{"formula": "Li₄SrBi₂ (112̄0) surface", "sg": "R3̄m", "case": "t_film = 9.5 Å", "xc": "HSE06 hybrid DFT", "ionization energy [eV]": 4.03}
{"formula": "Fe3Ge", "sg": "Pm-3m", "case": "Rh substituting for Fe, 1 in 24", "xc": "DFT (PBEsol)", "electronic density of states near the Fermi level (within about 0.4 eV) [states/eV per atom]": 0.894, "near-EF spin polarization [%]": -51.21, "total magnetic moment per cell [Bohr magnetons]": 48.58, "maximum local spin moment [Bohr magnetons]": 2.217}
{"formula": "Hf₂TaS₃Se₃", "sg": "R3", "case": "isolated sheet, 2L", "xc": "DFT-LDA", "electronic density of states near the Fermi level (within about 0.2 eV) [states/eV per atom]": 0.428}
{"formula": "ZrAgInSn", "sg": "Pmmm", "xc": "HSE06 hybrid DFT", "electronic density of states near the Fermi level (within about 0.4 eV) [states/eV per atom]": 0.323, "energy relative to the composition-weighted average of ZrAgIn₂ and ZrAgSn₂ in their P4/mmm forms [meV/atom]": -24.56}
{"formula": "TaW4Mo5", "sg": "P4/mmm", "xc": "PET-OMAD-S (machine-learned potential)", "E_form [eV/atom]": -0.05}
{"formula": "AgHgSI (010) surface", "sg": "P2₁2₁2₁", "case": "t_film = 11.3 Å", "xc": "HSE06 hybrid DFT", "EA [eV]": 3.77}
{"formula": "calcium tungsten oxide (010) surface", "sg": "P2/c", "case": "t_film = 11.5 Å", "xc": "HSE12+SOC", "computed bandgap energy [eV]": 5.84}
{"formula": "Sr2MgPt2Sn3", "sg": "Cm", "case": "(010) surface, 8.8 Å film", "xc": "r2SCAN meta-GGA", "electronic density of states near the Fermi level (within about 0.2 eV) [states/eV per atom]": 0.405}
{"formula": "body-centered tetragonal elemental gallium (001) surface", "case": "t_film = 11.2 Å", "xc": "DFT (PBEsol)", "remark": "doubtful", "E_vac − EF [eV]": 4.08, "lab value": "Ga (Cmce): work function = 4.12 eV (photoelectric)"}
{"formula": "WZ indium(III) arsenide", "case": "aluminum dopant on an indium site, x_Al = 12.5%", "xc": "CAM-B3LYP", "computed widest gap in the density of states around EF [eV]": 2.950, "computed energy gap between occupied and unoccupied states [eV]": 2.950, "lab value": "InAs (wurtzite, P63mc): band gap = 0.48 eV (nanostructure, 10 K, polarized photocurrent spectroscopy)"}
{"formula": "SrAuP (010) surface", "sg": "Cmc2₁", "case": "t_film = 11.5 Å", "xc": "DFT (PBEsol)", "average nearest-neighbor distance [Å]": 2.598, "slab thickness between the outermost nuclei [Å]": 11.18, "minimum distance between any two atoms [Å]": 2.342}
{"formula": "PtCu₃", "sg": "Pm3̄m", "case": "yttrium dopant on a platinum site, substituted fraction x = 1/8", "xc": "HSE06 hybrid DFT", "electronic density of states near the Fermi level (within about 0.4 eV) [states/eV per atom]": 0.254}
{"formula": "PtTiNb₂S₈", "sg": "P3m1", "case": "neutral interstitial oxygen, 36 atoms/cell", "xc": "r²SCAN-L", "electronic density of states near the Fermi level (within about 0.4 eV) [states/eV per atom]": 0.377}
{"formula": "Cu₂InSn", "sg": "Pmc2₁", "xc": "DFT (PBEsol)", "electronic density of states near the Fermi level (within about 0.4 eV) [states/eV per atom]": 0.337}
{"formula": "SrPtAl₂Si (100) surface", "sg": "I4mm", "case": "t_film = 8.4 Å", "xc": "r2SCAN meta-GGA", "electronic density of states near the Fermi level (within about 0.2 eV) [states/eV per atom]": 0.294}
{"formula": "InGa2AlP4", "sg": "P1", "case": "neutral Ga vacancy (site 2 of 2), 48-atom cell", "xc": "AK13", "computed widest gap in the density of states around EF [eV]": 2.211, "computed energy gap between occupied and unoccupied states [eV]": 0.000}
{"formula": "Hf₂TiSnTe₂S₆", "sg": "Pm", "xc": "rev-vdW-DF2", "V/N [Å³/atom]": 24.3}
{"formula": "Rh₅Pt₃ (110) surface", "sg": "P4/mmm", "case": "t_film = 9.6 Å", "xc": "HSEsol", "computed bandgap energy [eV]": 0.00}
{"formula": "NpAl2", "sg": "Fd-3m", "xc": "DFT (PBEsol)", "lattice parameter a [Å]": 7.653, "lab value": "a = 7.785 Å (X-ray diffraction)"}
{"formula": "K₂NaGaI₄", "sg": "P2/m", "case": "selenium dopant on an iodine site (next to 2 Ga, 3 K and 1 Na), x_Se = 6.25%", "xc": "optB88-vdW", "total magnetic moment per cell [Bohr magnetons]": 1}
{"formula": "Ag2PO4", "sg": "Fddd", "case": "(001) surface, 14.8 Å film", "xc": "DFT (PBEsol)", "average nearest-neighbor distance [Å]": 1.714, "slab thickness between the outermost nuclei [Å]": 13.84, "minimum distance between any two atoms [Å]": 1.539}
{"formula": "LiAgAl₂Se₄", "sg": "I4̄2m", "case": "neutral vacancy on the aluminum sublattice, 40 atoms/cell", "xc": "DFT (PBEsol)", "remark": "doubtful: the moment doesn't fit the electron count, so bands are partly filled on this k-mesh", "total magnetic moment per cell [Bohr magnetons]": 0.582, "maximum local spin moment [Bohr magnetons]": 0.046}
{"formula": "Al₂AsSb", "sg": "P3m1", "case": "neutral vacancy on the arsenic sublattice (site 2 of 2), 32-atom supercell, referenced to the pure elements", "xc": "rev-vdW-DF2", "remark": "doubtful: it includes the strain energy of another functional's geometry", "ΔEf [eV]": 3.68}
{"formula": "Ta₃Ru₄Cu", "sg": "Pmmm", "case": "neutral vacancy on the tantalum sublattice (14-fold site), 32-atom supercell, referenced to the pure elements", "xc": "HSE06 hybrid DFT", "remark": "doubtful: it includes the strain energy of another functional's geometry", "ΔEf [eV]": 3.80}
{"formula": "Y2Au2Sn", "sg": "P42/mnm", "xc": "r²SCAN+rVV10", "V/N [Å³/atom]": 23.0}
{"formula": "Ta3NbMo2", "sg": "P4/mmm", "case": "neutral Nb-on-Ta antisite (8-fold site), 24-atom cell, from the pure elements", "xc": "r2SCAN meta-GGA", "ΔEf [eV]": 0.12}
{"formula": "Ti2Al3", "case": "(100) film, about 8 Å thick ({110} on the underlying cubic axes), with Mg for the outermost Al", "xc": "DFT-LDA", "E_vac − EF [eV]": 3.07}
{"formula": "beta-lithium ferrophosphate", "case": "copper dopant on an iron site, substituted fraction x = 1/4", "xc": "r²SCAN+rVV10", "total magnetic moment per cell [Bohr magnetons]": 13, "maximum local spin moment [Bohr magnetons]": 3.671}
{"formula": "SrCa3Rh", "sg": "P-1", "case": "(001) surface, 7.0 Å film", "xc": "r2SCAN meta-GGA", "electronic density of states near the Fermi level (within about 0.2 eV) [states/eV per atom]": 0.705}
{"formula": "UNi₂As₂", "sg": "P4/nmm", "xc": "BEEF-vdW", "electronic density of states near the Fermi level (within about 0.2 eV) [states/eV per atom]": 1.286, "near-EF spin polarization [%]": 66.00, "maximum local spin moment [Bohr magnetons]": 2.238}
{"formula": "MgAgCu₂", "sg": "I4/mmm", "xc": "r²SCAN+SOC", "E_form [eV/atom]": -0.01}
{"formula": "InGa₃P₃Sb (112̄0) surface", "sg": "P3m1", "case": "t_film = 4.0 Å", "xc": "HISS+SOC", "ionization energy [eV]": 6.06}